DFT results

Task: estimate the DFT (LDA) result for the (112̄0) facet of ScCaSe₂ (No. 166) (film 7.9 angstroms in thickness).
Answer: work function 3.07 eV

Q: What does DD-r2SCANH give for rocksalt CaO (No. 225)?
A: The calculated widest gap near the Fermi level is 6.734 eV and the calculated gap between filled and empty levels is 6.734 eV.
When it is measured, the band gap is 7.0 eV.

Q: What does BLYP give for oxygen at the nitrogen position (site 3 of 8) in Al₄InSc₃N₈ (No. 6) (x_O = 12.5%)?
A: The calculated widest gap near the Fermi level is 1.331 eV and the calculated gap between filled and empty levels is 0.000 eV.

Task: estimate the DFT-PBEsol result for Fe substituting for Ni (next to 4 In and 8 Ni) in Ni6InSb (P4/mmm) (1 in 24).
Answer: density of states within about 0.4 eV of the Fermi level 0.740 states/eV per atom, spin polarisation near the Fermi level -15.70 %, net spin moment of the cell 3.47 μB and largest spin moment on one atom 2.680 μB

Task: estimate the BEEF-vdW result for chlorine at the bromine position (next to 3 Mn) in a sheet of Mn₂PbBr₆ (sublattice concentration 1/18).
Answer: net spin moment of the cell 30 μB and largest spin moment on one atom 4.470 μB

Task: estimate the rev-vdW-DF2 result for Ag₂Au₃Ba₃ (No. 11).
Answer: density of states within about 0.4 eV of the Fermi level 0.439 states/eV per atom

Q: What does r2SCAN+rVV10 give for the (112̄0) facet of CoRu₄Mo (No. 187) (film 5.4 angstroms in thickness)?
A: The density of states within about 0.2 eV of the Fermi level is 1.121 states/eV per atom, the spin polarisation near the Fermi level is 5.18 % and the largest spin moment on one atom is 2.166 μB.

Q: What does HSE12s give for sulfur at the phosphorus position in Ti₈C₃P₂N₃ (No. 164) (x_S = 16.7%)?
A: The density of states within about 0.4 eV of the Fermi level is 0.234 states/eV per atom.

Q: What does DFT (r2SCAN) give for the (110) facet of Mg₂SeTe (No. 122) (film 8.8 angstroms in thickness)?
A: The electron affinity is 3.04 eV.

Q: What does HSEsol give for a neutral interstitial oxygen atom in Al₃CuRu₂ (No. 123) (supercell of 24 atoms) (remark: doubtful)?
A: The density of states within about 0.4 eV of the Fermi level is 0.192 states/eV per atom.

Q: What does r2SCAN+D3(BJ) give for TaSe₂ (No. 166)?
A: The volume is 22.4 Å³ per atom.
When TaSe2 (P63/mmc) is measured, the volume is 21.75 Å³/atom (diffraction).

Task: estimate the hybrid DFT (HSE06) result for Mo substituting for Y in YB4 (P4/mbm) (1 in 8).
Answer: substitution energy 5.35 eV

Task: estimate the r2SCAN-L result for Al₃Fe (No. 136).
Answer: onset of strong absorption (10 per μm) 1.010 eV, reflectance at 589 nm 49.01 %, refractive index at 589 nm 4.844, extinction coefficient at 589 nm 1.961, refractive index at 193 nm 1.023 and extinction coefficient at 193 nm 2.670

Q: What does r2SCAN+D3(BJ) give for nitrogen at the oxygen position in Zn₂CsBO₃Cl₂ (No. 155) (sublattice concentration 1/12)?
A: The substitution energy is 4.50 eV.

Task: estimate the DFT-PBEsol result for tin at the arsenic position (site 1 of 2) in Rb₂As₂SSe₃ (No. 1) (sublattice concentration 1/8).
Answer: net spin moment of the cell 1 μB and largest spin moment on one atom 0.160 μB

Q: What does DFT (r2SCAN) give for tellurium at the selenium position in Pb₃Zr₅Se (No. 193) (sublattice concentration 1/4)?
A: The lattice constant a is 8.739 Å, the lattice constant c is 6.156 Å, the mean distance from the doped site to its 8 nearest neighbours is 2.924 Å and the change in volume per atom is 1.173 %.